Simulation summary

formula  space group  theory  result  experiment
K2LiNi3O8  R-3m  r2SCAN+U  net moment 0.07 μB/atom  -
NaLi2AgS2  Ibam  PBE  net moment 0.00 μB/atom  -
Na2LiScO2(N3)2  C2/m  r2SCANh  energy of formation -1.10 eV/atom  -
strontium hexafluoroplumbate  P4_2/mcm  HSE06  theoretical band gap 5.48 eV  -
sodium europium molybdate  C2/m  r2SCAN  volume 16.7 Å³/atom  -
D03 YMg3  Fm-3m  PBE  net moment 0.00 μB/atom  -
β-eucryptite (LiAlSiO4)  P6_222  r2SCAN  density 2.34 g/cm³; energy above competing phases 37 meV/atom; cohesive energy 6.03 eV/atom  LiAlSiO4 (eucryptite, R-3): density = 2.661 g/cm³ (calculated from X-ray cell)
Sr2CuTaO6  I4/m  HSE06  theoretical band gap 1.20 eV  -
LaEuAl2O6  Fm-3m  r2SCAN  largest atomic moment 6.21 μB; magnetisation 0.66 T; size of the spin polarisation at Fermi level 100 %; lead of parallel spins over the best other order 32 meV per magnetic atom  -
rock-salt lutetium monotelluride  Fm-3m  r2SCAN+rVV10  volume 26.9 Å³/atom  volume = 26.48 Å³/atom (diffraction)
LiTlSnF6  P312  r2SCAN+rVV10  density 5.03 g/cm³; energy above competing phases 46 meV/atom; cohesive energy 4.13 eV/atom  -
BaMnCuP2  I-4m2  r2SCAN  density 5.20 g/cm³; energy above competing phases 5 meV/atom; cohesive energy 4.04 eV/atom; states at Fermi level 0.26 per eV per atom  -
Ba2Cu4O5Br2  I4/m  r2SCAN+rVV10  density 5.11 g/cm³; energy above competing phases 27 meV/atom; cohesive energy 4.46 eV/atom  -
CsRb2Cl3  I4/mmm  r2SCAN+rVV10  energy of formation -2.27 eV/atom  -
YCu3Se3  R-3  r2SCAN  electronic permittivity by r2SCAN 9.80  -
UIrGe  Pnma  r2SCAN  volume 19.0 Å³/atom  -
Li5GaPb  R3m  r2SCAN  energy of formation -0.33 eV/atom  -
Mn2Zn  P6/mmm  PBE  net moment 0.00 μB/atom  -
BaGeOS2  Ama2  r2SCAN+rVV10  density 3.92 g/cm³; energy above competing phases 15 meV/atom; cohesive energy 4.83 eV/atom  BaGeOS2 (orthorhombic, P212121): density = 3.925 g/cm³ (calculated from X-ray cell)
YFe4Ge2  P42/mnm  r2SCAN  volume 15.2 Å³/atom  -
KZnSb  P6_3/mmc  r2SCAN  volume 31.2 Å³/atom  volume = 31.24 Å³/atom (diffraction)
barium metasilicate  R-3m  r2SCAN  density 5.98 g/cm³; energy above competing phases 256 meV/atom; cohesive energy 6.03 eV/atom  BaSiO3 (P212121): density = 4.4 g/cm³ (given as specific gravity)
Rb2Zr4O9  R3m  r2SCAN  volume 15.5 Å³/atom  -
SrCa3Cu  Cmcm  r2SCAN  density 2.42 g/cm³; energy above competing phases 53 meV/atom; cohesive energy 2.38 eV/atom; states at Fermi level 1.07 per eV per atom  -
EuSeO3  P-1  HSE06  net moment 1.40 μB/atom  -
Cs2SCl4  P4/mmm  PBE  net moment 0.00 μB/atom  -
Rb2Tl2In  P1  r2SCAN+rVV10  net moment 0.00 μB/atom  -
FeWCl6  C2/c  r2SCAN+U+rVV10  energy of formation -1.10 eV/atom  -
Li2CdSiS4  I-4  DD-r2SCANH with spin-orbit coupling  excess of the least direct gap over the band gap by DD-r2SCANH 0.12 eV  -
LuCd2NbO6  R3  HSE06  theoretical band gap 3.88 eV  -
K(AsF6)Kr2  Fm-3m  r2SCAN  net moment 0.00 μB/atom  -
L12 LaPb3  Pm-3m  r2SCAN  volume 30.3 Å³/atom  volume = 29.52 Å³/atom (diffraction)